First-principles data

orthorhombic Hf3 N1 Rh1 (#63) by r2SCAN meta-GGA → nearest-neighbour Hf–N distance 2.26 Å, nearest-neighbour Hf–Rh distance 2.72 Å
monoclinic K4W2O6S2·3H2O (#15) by r²SCAN shifted to the HSE06 gap → photon energy at which the direct absorption coefficient reaches 1 μm⁻¹ 5.10 eV, computed excess of the optical onset over the energy gap 0.03 eV, photon energy at which the direct absorption coefficient reaches 10 μm⁻¹ 5.20 eV, 589 nm absorption coefficient due to k-conserving transitions 0.00 per μm, η_max of an ideal 0.5 μm thick solar cell (direct transitions only) 0.0 %
orthorhombic Au1 Rh5 Zn6 (#71) by r2SCAN meta-GGA → free-carrier plasma energy without interband screening 5.30 eV, minimum unscreened plasma energy over polarizations 4.82 eV, lowest plasmon frequency 18.76 eV, plasmonic figure of merit −ε′/ε″ at 633 nm 0.08, solar absorptance α_s (opaque) 39 %, luminous transmittance of a 10 nm thick film 25 %
orthorhombic N5 Nb1 Sr5 (#57) by r2SCAN meta-GGA → computed electronic band gap 1.52 eV
orthorhombic F1 Nd1 O1 (#62) by r2SCAN meta-GGA → formation energy -4.06 eV atom⁻¹; vs experiment: F1 Nd1 O1 (R-3m): formation enthalpy -1202 kJ/mol (powder, 298 K, oxide melt drop solution calorimetry)
trigonal Ca1 Mn1 O6 Te1 (#149) by r²SCAN+U → average Bader volume of Ca 12.3 Å³, average Bader volume of Mn 6.7 Å³, average Bader volume of Te 8.5 Å³, average Bader volume of O 14.1 Å³
orthorhombic Cu1 Ni14 Sn1 (#38) by r2SCAN meta-GGA → formation energy 0.04 eV atom⁻¹
triclinic F4 Rb1 (#1) by r²SCAN shifted to the HSE06 gap → refractive index at 589 nm at 40° to the c axis 1.33, refractive index at 589 nm at 50° to the c axis 1.68, refractive index for 589 nm light polarised at an angle of 47° to the b-axis 2.38
Sc6Pd5Si (Cmmm) by r2SCAN meta-GGA → (ρλ)_max (worst transport axis) 16.1 ×10⁻¹⁶ Ω m²
cubic Al2 Ir1 Li1 (#225) by r2SCAN meta-GGA → ⟨q_Bader⟩(Li) 0.84 e, ⟨q_Bader⟩(Ir) -4.51 e, ⟨q_Bader⟩(Al) 1.84 e
orthorhombic Au2 Cs1 Rb1 Se2 (#38) by r²SCAN+rVV10 → electron occupation of the 4p subshell per selenium atom 4.9, band center ε_4p − E_VBM of occupied Se states -2.41 eV
tetragonal Al1 Mn5 Ta4 (#123) by r2SCAN meta-GGA → electron occupation of the 5d subshell per tantalum atom 4.0, centroid of the occupied Ta 5d PDOS (E_F = 0) -2.86 eV, electron occupation of the 3d subshell per manganese atom 5.9, centroid of the occupied Mn 3d PDOS (E_F = 0) -2.34 eV, electron occupation of the 3p subshell per aluminum atom 2.7, centroid of the occupied Al 3p PDOS (E_F = 0) -3.58 eV